Simulation summary

As measured, AgInO2 (R-3m) has a volume of 14.63 Å³/atom (diffraction). 3R-silver indium oxide was studied in PET-MAD-S 1.6 (machine-learned potential), where its volume equals 14.7 Å³ per atom.

In the lab, unstrained ZnO (P63mc) shows a volume of 11.90 Å³/atom (298 K, diffraction). zinc oxide (ZnO) [P42/mnm, #136] (-1.5% uniaxial deformation along [100]) was studied in DFT (PBEsol), where its volume equals 12.4 Å³ per atom.